First-principles data

| Formula | Space group | Case | Theory | Remark | Result | observed |
|---|---|---|---|---|---|---|
| Mg2RhCoSb2 | Ibam | - | HSE06 | - | electronic density of states near the Fermi level (within about 0.4 eV) 0.272 states/eV per atom; spin polarization around the Fermi energy -5.47 %; max. atomic spin moment ms 1.816 μ_B | - |
| NaErO2 | R-3m | Ce_Er defect, Ce doping level: 25% | PBEsol | - | computed max. energy gap near EF 0.403 eV; computed energy gap between occupied and unoccupied states 0.000 eV | - |
| Rb2RuCl4Br2(100) | I4/mmm | 14.2 Å thick film | r2SCAN | - | max. atomic spin moment ms 1.466 μ_B | - |
| NbTi3O8 | Immm | V_O^0 defect (site 2 of 3), 36-atom supercell, referenced to the pure elements | PBEsol | - | formation enthalpy 5.38 eV | - |
| Pd8InGa2 | Immm | - | r2SCAN | - | heat of formation -0.52 eV atom⁻¹ | - |
| FeSO4F | C2/c | - | r2SCAN+rVV10 | not the ground state | max. atomic spin moment ms 4.136 μ_B | ordered moment 4.32 μB (for Fe, at 2 K, by neutron diffraction) |
| TaMo7(10-10) | R-3m | 3.9 Å thick film | EAM (force field) | - | surface formation energy 2.58 J m⁻² | - |
| Sc3Ru2PdIn3(10-10) | P-62m | 6.6 Å thick film | r2SCAN | - | average nearest-neighbour interatomic distance 2.654 Å; film thickness (nucleus to nucleus) 4.994 Å; shortest interatomic distance d_min 2.536 Å | - |